DFT results

r2SCAN run on monoclinic mercury(II) metavanadate (C2/m) finished: static dielectric constant κ = 12.9
r²SCAN+rVV10 run on monoclinic Sb2O2ICl (Cm) finished: net spin moment = 0.00 μB per atom
r2SCAN run on monoclinic Nd8Ti8O19Se9 (Pm) finished: volume = 17.0 Å3/atom
r2SCAN run on Cs2Na2BeP2 (R-3m) finished: formation energy per atom = -0.45 eV/atom
HSE06 run on Na2Ti3O7 (P21/m) finished: theoretical energy band gap = 4.84 eV [observed: optical gap 3.7 eV (pristine, undoped, UV-vis diffuse reflectance)]
r2SCAN run on Ir3Pt2Be3 (P4/mmm) (remark: the magnetic order is undecided) finished: net spin moment = 0.08 μB per atom
r²SCAN, from the Fermi surface run on orthorhombic BaCu3TeS2 (Ama2) finished: mean free-carrier plasma frequency ωpl = 2.30 eV
an optimally tuned hybrid (PBE-based) run on tetragonal lithium aluminum disulfide (I-42d) finished: min. direct gap minus Eg (optimally tuned hybrid DFT) = 0.00 eV, tuned fraction of short-range exact exchange = 38.1 %, Wannier spread Ω of the orbital used for tuning = 1.86 Å²
r2SCAN run on orthorhombic HfZrTc (Cmcm) finished: density = 10.58 g/cc, E_coh = 6.46 eV/atom, total DOS at the Fermi energy = 0.629 per eV per atom
r2SCAN run on gamma-MnS (P63mc) finished: net spin moment = 0.00 μB per atom
G0W0 with the Bethe-Salpeter equation (from r²SCAN) run on rhombohedral ScInBr6 (R3) finished: theoretical G0W0+BSE optical gap = 4.06 eV, lowest direct exciton energy (G0W0+BSE) = 4.06 eV, theoretical excitonic binding energy entering the optical bandgap = 0.81 eV
a learned potential, quasi-harmonic to first order, on a structure that the potential relaxed and DFT didn't run on rhombohedral Ni3CoO4 (R-3m) finished: thermal expansion coefficient along the c axis at 300 K from a machine-learned potential = 10.0 ppm/K
r²SCAN, for the best-conducting or the mean polarisation run on Hf2Si (I4/mcm) finished: energy of the lowest-lying plasmon mode for the most conducting or the mean polarization = 19.05 eV
HSE06+D3 run on trigonal BaZnAsH (P-3m1) finished: theoretical energy band gap = 1.41 eV
r²SCAN+rVV10 run on zinc-blende silver(I) chloride finished: theoretical energy band gap = 1.53 eV [observed: AgCl (Fm-3m): band gap 3.25 eV]
r2SCAN run on orthorhombic Cs2BiH (Pnma) finished: formation energy per atom = -0.41 eV/atom
r²SCAN+rVV10 with independent particles and HSE06's gap, at 589 nm run on tetragonal KAuS2 (P4/mbm) finished: optical birefringence at λ = 589 nm (provided ħω is below the direct bandgap) = 0.925, real part of the refractive index at 589 nm (provided the direct gap exceeds the photon energy) = 2.87
r²SCAN+rVV10 run on orthorhombic LiHgI (Cmcm) finished: minimum plasma energy over polarizations = 0.01 eV, flat-surface solar absorptance = 67 %, plasmonic FOM (−Re ε/Im ε) at 633 nm = 0.00, optical reflectance for 633 nm light = 36 %
r2SCAN run on orthorhombic RbNa2AgO2 (Pnnm) finished: κL (avg., isotopically pure, 300 K, r2SCAN-BTE) = 1.98 W/mK, fractional four-phonon contribution to the inverse lifetime of heat-carrying phonons at 300 K from Boltzmann transport theory at the r2SCAN level = 13 %
HSE06+D3 run on monoclinic RbSbO2 (P2_1/m) finished: volume = 20.1 Å3/atom
r²SCAN+rVV10 run on tetragonal lithium tetrafluoroaurate (I4/mcm) finished: net spin moment = 0.00 μB per atom
r²SCAN, for the best-conducting or the mean polarisation run on tetragonal bismuth antimonide (I4mm) finished: energy of the lowest-lying plasmon mode for the most conducting or the mean polarization = 5.70 eV
r2SCAN run on IrPdB (Fdd2) finished: volume = 12.4 Å3/atom [observed: volume 12.26 Å³/atom (diffraction)]
r2SCAN run on orthorhombic Cs5Pb3F11 (Ima2) finished: volume = 24.0 Å3/atom